DFT results

| compound | symmetry | case | functional | remark | result | experiment |
|---|---|---|---|---|---|---|
| L12 PdCu3 | #221 | - | CHGNet 0.3.0 (machine-learned potential) | - | volume 12.8 Å³/atom | volume = 12.56 Å³/atom (diffraction) |
| MnSe | I-4m2 | -1% biaxial strain in the (110) plane | HSE | - | maximum atom-resolved spin moment 4.322 Bohr magnetons | - |
| manganese ditelluride | #205 | (110) biaxial strain, ε = +1.5% | LAK | - | density of states N(E) averaged over approximately EF ± 0.4 eV 0.529 states/eV per atom; spin polarisation of the electronic states near the Fermi level 7.11 %; maximum atom-resolved spin moment 3.979 Bohr magnetons | unstrained MnTe2 (pyrite, Pa-3): ordered moment = 5 μB (for Mn) |
| ZrTi3O8 | #21 | +2% uniaxial deformation along [001] | GGA-PBE | - | unit cell dimension a 5.403 angstrom; unit-cell parameter b 9.946 angstrom; lattice parameter c 5.566 angstrom; volumetric mass density 4.029 g/cm3; nearest-neighbor distance averaged over all atoms 1.964 angstrom; min. O–1NN distance 1.934 angstrom | - |
| NbSiC2 | Ima2 | - | PET-OMat-S (machine-learned potential) | - | Voigt–Reuss–Hill shear modulus 59.04 GPa; E_VRH 159.9 GPa; Γ-point frequency of the computational cell's topmost phonon branch 726.8 cm^-1; total energy with respect to the R3m-ordered phase 52.77 meV per atom | - |
| Sc2V2GeSi | #99 | -1% uniaxial deformation along [100] | DFT-LDA | - | magnetic moment per atom 0.00 Bohr magnetons per atom | - |
| YInGa2O6 | #164 | - | GGA-PBEsol | - | ΔHf -2.32 eV per atom | - |
| PdNi2ZnSb4 | #10 | (100) biaxial strain, ε = +1.5% | GGA-PBE | - | unit cell dimension a 5.255 angstrom; unit-cell parameter b 4.203 angstrom; lattice parameter c 7.312 angstrom; volumetric mass density 7.981 g/cm3; nearest-neighbor distance averaged over all atoms 2.640 angstrom; min. Zn–1NN distance 2.628 angstrom | - |
| HfSnS4 | P-3m1 | - | PBE+D3(BJ) | - | Voigt–Reuss–Hill shear modulus 25.52 GPa; E_VRH 62.58 GPa; elastic modulus C11 137.2 GPa; elastic modulus C12 30.22 GPa; elastic modulus C13 10.27 GPa | - |
| hexagonal diamond (carbon) | - | - | PBEsol+D3 | - | electron band mass 0.37 m₀ | C (diamond, Fd-3m): electron mass = 0.386 m_e (single crystal, conductivity, time-resolved cyclotron resonance) |
| tantalum pentoxide | #65 | - | GGA-PBE | - | volume 14.0 Å³/atom | Ta2O5 (Pmmm): volume = 12.73 Å³/atom (diffraction) |
| LiAgTaNbO6 | #146 | +2% uniaxial deformation along [1-100] | GGA-PBEsol | - | total energy per atom referenced to zero strain 1.988 meV per atom; uniaxial stress (+ tensile, − compressive) 2.973 GPa | - |
| titanium dioxide | #152 | - | MACE-MPA-0+D3(BJ) (machine-learned potential) | - | elastic modulus C44 12.78 GPa; Hill-averaged Poisson ratio 0.175; polycrystalline longitudinal sound velocity 3.468 km s⁻¹; speed of sound (shear waves, polycrystal) 2.176 km s⁻¹; θD from the mean sound velocity 268.9 K | TiO2 (P42/mnm): Poisson's ratio = 0.28 (296 K, purity 99.6%, sample density 4.01 g/cm3); TiO2 (rutile, P42/mnm): longitudinal speed of sound = 9.21 km/s, transverse speed of sound = 5.076 km/s (single crystal, 298 K, Hill average from single-crystal constants, Brillouin scattering), Debye temperature = 758 K (single crystal, calorimetric, low-temperature limit, helium range) |
| LiSbTe2 | #166 | - | GGA-PBEsol | - | lowest zone-centre optic mode frequency (negative when imaginary) 68.22 cm^-1 | - |
| SrFe2HfO6 | R3 | - | MACE-MPA-0 (machine-learned potential) | - | elastic modulus C44 47.30 GPa; Hill-averaged Poisson ratio 0.321; polycrystalline longitudinal sound velocity 5.765 km s⁻¹; speed of sound (shear waves, polycrystal) 2.960 km s⁻¹; θD from the mean sound velocity 427.7 K | - |
| Tl2ZnZrS4 | #12 | (001) biaxial strain, ε = +2% | GGA-PBE | - | computed direct band gap 1.148 eV | - |
| Sn2ZrTiO6 | #25 | +3% uniaxial deformation along [010] | GLLB-SC | - | computed bandgap 2.74 eV | - |
| Al4P3As | #38 | - | SevenNet-l3i5 (machine-learned potential) | - | lowest zone-centre optic mode frequency (negative when imaginary) 86.47 cm^-1 | - |
| BiSb3Te6 | - | isolated sheet | PBE+D3(BJ) | - | electron band mass 0.10 m₀ | - |
| Al3GaN4 | Pm-3m | +2.25% biaxial strain in the (001) plane | MACE-MPA-0+D3(BJ) (machine-learned potential) | - | volume 8.7 Å³/atom | - |
| thortveitite-type yttrium disilicate | - | - | GGA-PBEsol | - | computed direct band gap 4.836 eV | - |
| MoCo2 | #227 | - | GGA-PBEsol | - | ΔHf 0.00 eV per atom | - |
| α-hafnium nitride bromide | - | at p = 4 GPa | PBE0@PBE | - | computed direct band gap 3.965 eV | - |
| InAlO3 | #155 | +0.75% uniaxial deformation along [0001] | GGA-PBEsol | doubtful | harmonic mean of the directional hole effective masses 1.706 m₀ | - |
| SiGe | #156 | (0001) biaxial strain, ε = +3.6% | GFN1-xTB (tight binding) | without LO-TO splitting | top zone-centre optical mode 362 cm^-1 | Si0.5Ge0.5 (diamond-type random alloy, Fd-3m): highest zone-centre phonon = 490 cm⁻¹ (film, 300 K, Raman scattering) |
| ZrTaSi2 | #11 | -1.6% uniaxial deformation along [001] | GGA-PBEsol | - | density of states N(E) averaged over approximately EF ± 0.2 eV 0.456 states/eV per atom; total energy per atom referenced to zero strain 2.537 meV per atom; uniaxial stress (+ tensile, − compressive) -3.201 GPa | - |
| Ga2AlP2Sb | #156 | - | GGA-PBE | - | volumetric mass density 4.061 g/cm3; nearest-neighbor distance averaged over all atoms 2.430 angstrom; unit cell dimension a 4.065 angstrom; lattice parameter c 10.00 angstrom; average distance from the Sb site to its 4 nearest neighbors 2.610 angstrom | - |
| ZnHgS2 | P-4m2 | +1.5% uniaxial strain along [100] | Stillinger-Weber (force field) | - | volume 22.4 Å³/atom | - |
| HfSeTe | - | sheet, +1.2% biaxial strain in its plane | RPBE | - | computed direct band gap 0.902 eV | - |
| HfZr7N8 | C2/m | -2.25% biaxial strain in the (001) plane | GGA-PBE | - | density of states N(E) averaged over approximately EF ± 0.4 eV 0.298 states/eV per atom | - |
| Si2GeSn | P-4m2 | +2% biaxial strain in the (001) plane, other dimensions held | DFT-LDA | - | total energy per atom referenced to zero strain 9.391 meV per atom; average in-plane normal stress (+ tensile, − compressive) 3.078 GPa | - |
| AgCuSn | #156 | - | GGA-PBE | - | density of states N(E) averaged over approximately EF ± 0.2 eV 0.340 states/eV per atom | - |